Computed values

lanthanum diiodide (LaI₂), 2D slab | DFT-PBEsol (remark: without LO-TO splitting) | top zone-centre optical mode 135 cm^-1
ordered ZnS₀.₅Te₀.₅ in R3m, rhombohedral, uniaxially strained by +2.25% along [0001] | Stillinger-Weber (force field) | E_strain 3.648 meV atom⁻¹ | axial stress under uniaxial loading (tensile positive) 2.131 GPa
CaSc2HfO6 in P4/mmm | DFT-PBE | orientationally averaged effective hole mass (harmonic average) 1.010 m₀
SiNb₂N₃ in P-3m1, trigonal | MACE-MPA-0 (machine-learned potential) | enthalpy of formation -0.71 eV per atom
In₃Na₅O₄ in C2/m, monoclinic | DFT-PBE | enthalpy of formation -0.88 eV per atom
Ba₂SrZr₃O₉ in Cmmm, orthorhombic | MACE-MPA-0 (machine-learned potential) (remark: without LO-TO splitting) | top zone-centre optical mode 763 cm^-1
Pb2GaVO6 in P4/mmm | DFT-PBE (remark: doubtful: the k-mesh, or the interpolation on it, may be too coarse) | average DOS within approximately ±0.2 eV of the Fermi level 0.042 states/eV per atom
NbWS₃Se in P3m1, trigonal | rev-vdW-DF2 | a-axis lattice constant 3.280 Å | c-axis length 12.37 Å | density 6.513 g cm⁻³ | avg. NN distance rNN 2.467 Å | shortest Se–neighbor distance in the first coordination shell 2.550 Å | longest Se bond length in the first coordination shell 2.550 Å
InGaSe2 in R3m, -0.8% biaxial strain in the (0001) plane | PBE+D3(BJ) | lowest optical phonon frequency at Γ (imaginary shown as negative) 45.07 cm^-1
AuIn2Sn2Sb in R3m | DFT-PBEsol | average volume per atom 26.9 A^3/atom
half-Heusler HfNiSi | LAK | enthalpy of formation -0.73 eV per atom
Pb₃ZrSn₂O₉ in Pmm2, orthorhombic, +1% biaxial strain in (001), no Poisson relaxation | DFT-PBEsol (remark: doubtful) | orientationally averaged effective hole mass (harmonic average) 1.726 m₀
Y₂Co₂O₃S₃ in P-4m2, tetragonal | DFT-PBEsol | average volume per atom 14.5 A^3/atom
Li₂MnCl₄ in Fmmm, orthorhombic | DFT-PBEsol (remark: doubtful) | conduction-band effective mass 7.23 m₀
ditantalum pentoxide (Ta₂O₅) in Pbam, orthorhombic | DFT-r2SCAN | average volume per atom 17.3 A^3/atom; vs experiment: Ta2O5 (Pmmm): volume 12.73 Å³/atom (diffraction)
K2CoNiO4 in P-3m1 | DFT-PBEsol (remark: doubtful) | average DOS within approximately ±0.2 eV of the Fermi level 0.278 states/eV per atom | spin polarization P close to the Fermi level 78.14 %
ordered HgSe₀.₅Te₀.₅ in R3m, rhombohedral | DFT-PBE (remark: doubtful) | G_Hill 12.04 GPa | VRH Young's modulus 32.60 GPa | elastic stiffness constant C11 56.94 GPa | elastic stiffness constant C12 29.21 GPa | elastic stiffness constant C13 24.76 GPa | elastic stiffness constant C33 63.44 GPa
sodium metagermanate (Na₂GeO₃) in Cmc2₁, orthorhombic, under biaxial strain of -1.5% in the (001) plane | DFT-r2SCAN | longest Ge bond length in the first coordination shell 1.825 Å | out-of-plane strain normal to (001) 1.503 %
Sr₂ZrSnO₆ in I4/m, tetragonal, under biaxial strain of +2% in the (110) plane | PET-OMat-S (machine-learned potential) | E_strain 10.38 meV atom⁻¹ | mean in-plane stress (negative in compression) 5.780 GPa
AlBiFe₂O₆ in R3, rhombohedral | DFT-PBEsol | conduction-band effective mass 1.66 m₀
Cd₂MnO₄ in I4₁/acd, tetragonal | PBE+U | maximum spin magnetic moment on a single atom 3.140 Bohr magnetons
InGaP2 in P-4m2, on the lattice of InGaAs2 | DFT (LDA) | bulk modulus K 44 GPa
Ga₃Al₃AsP₅ in P1, triclinic, sheared by +1.5% between the [100] and [001] axes | HSE06@PBE | theoretical minimum direct band gap 2.233 eV
Al2SeS in P-6m2 | PET-MAD-S 1.6+D3(BJ) (machine-learned potential) | G_Hill 19.10 GPa | VRH Young's modulus 48.11 GPa | elastic stiffness constant C11 110.8 GPa | elastic stiffness constant C12 32.48 GPa | elastic stiffness constant C13 10.07 GPa | elastic stiffness constant C33 32.74 GPa
PbSi₃C₄ in R3m, rhombohedral | SCAN | average DOS within approximately ±0.2 eV of the Fermi level 0.276 states/eV per atom
rhombohedral elemental antimony in R-3m, rhombohedral | PET-OMat-S (machine-learned potential) | lowest optical phonon frequency at Γ (imaginary shown as negative) 115.3 cm^-1
RuCo₃Si₄ in R3, rhombohedral, under biaxial strain of -0.75% in the (0001) plane | CHGNet 0.3.0 (machine-learned potential) | average volume per atom 11.4 A^3/atom
ordered Cd₀.₂₅Zn₀.₇₅S₀.₇₅Se₀.₂₅ in Cm, monoclinic, under biaxial strain of +1.6% in the (001) plane | DFT-r2SCAN | average volume per atom 22.1 A^3/atom
1T-WTe2 in P-3m1 | WC (remark: doubtful: it includes the strain energy of another functional's geometry) | relative energy vs. the 2H polytype 196.9 meV atom⁻¹
diindium trioxide (In₂O₃) in Pnma, orthorhombic | DFT-r2SCAN | theoretical electronic band gap 0.51 eV; vs experiment: In2O3 (cubic, Ia-3): band gap 2.6 eV (indirect, forbidden)
MnFeCo in Fmm2, orthorhombic | RPBE | net magnetic moment μ 0.00 Bohr magnetons per atom
Si2CO6 in C2 | SevenNet-l3i5 (machine-learned potential) | bulk modulus K 72 GPa